- orthorhombic barium silver tin sulfide (BaAg2SnS4) [I222, no. 23], on the r2SCAN structure: HSE06 hybrid DFT calculated minimum direct band gap 1.94 eV
- bcc Li: r²SCAN+rVV10 energy required to separate the solid into free neutral atoms 1.62 eV/atom [observed: cohesive energy 160 kJ/mol (enthalpy of atomisation)]
- orthorhombic CuSO4 [Pnma, no. 62]: r²SCAN0 atomic volume 11.2 Å³ per atom [observed: volume 11.36 Å³/atom (diffraction)]
- CsYCdSe3 [Cmcm], on the r2SCAN+rVV10 structure: G0W0@r²SCAN, plus r²SCAN's shift by spin-orbit coupling calculated minimum direct band gap 3.64 eV [observed: optical gap 2.54 eV (for light along the 11.1 Å axis, at an unstated temperature, by optical absorption, on a single crystal)]
- marcasite-type OsSb2: r2SCAN meta-GGA calculated Eg 0.49 eV [observed: band gap 0.2 eV]
- triclinic cesium copper sulfide (CsCuS6) [P-1, no. 2], on the r2SCAN+rVV10 structure: DD-RSH-CAM with spin-orbit coupling calculated minimum direct band gap 2.84 eV [observed: band gap 2.2 eV]
- altaite (PbTe): r2SCAN meta-GGA cell length a 6.538 Å [observed: a = 6.462 Å (298 K)]
- zircon-type ScPO4 [I41/amd]: r²SCAN, harmonic (remark: without LO-TO splitting) maximum zone-center phonon frequency (no LO-TO splitting) 1081 1/cm